We ran r²SCAN+D3 on kagome Fe3Sn2 (R-3m) and found that its spin moment at the Fe site is 2.58 Bohr magnetons. Measurements on Fe3Sn2 (R-3m) find an ordered moment of 2.02 μB (rhombohedral, for Fe, 4.2 K).

We ran BLYP on LaFe4Sb12 (Im-3) and found that its spin moment at the Fe site is 0.38 Bohr magnetons.

We ran LAK on Fe<sub>2</sub>As (No. 129) and found that its spin moment at the Fe site is 3.12 Bohr magnetons. As measured, Fe2As (P4/nmm) has an ordered moment of 1.28 μB (for Fe, neutron diffraction).

We ran LAK on beta-FeSO<sub>4</sub> and found that its spin moment at the Fe site is 3.43 Bohr magnetons. In experiments on FeSO4 (orthorhombic, Cmcm), the ordered moment is 4.1 μB (for Fe, 4.2 K).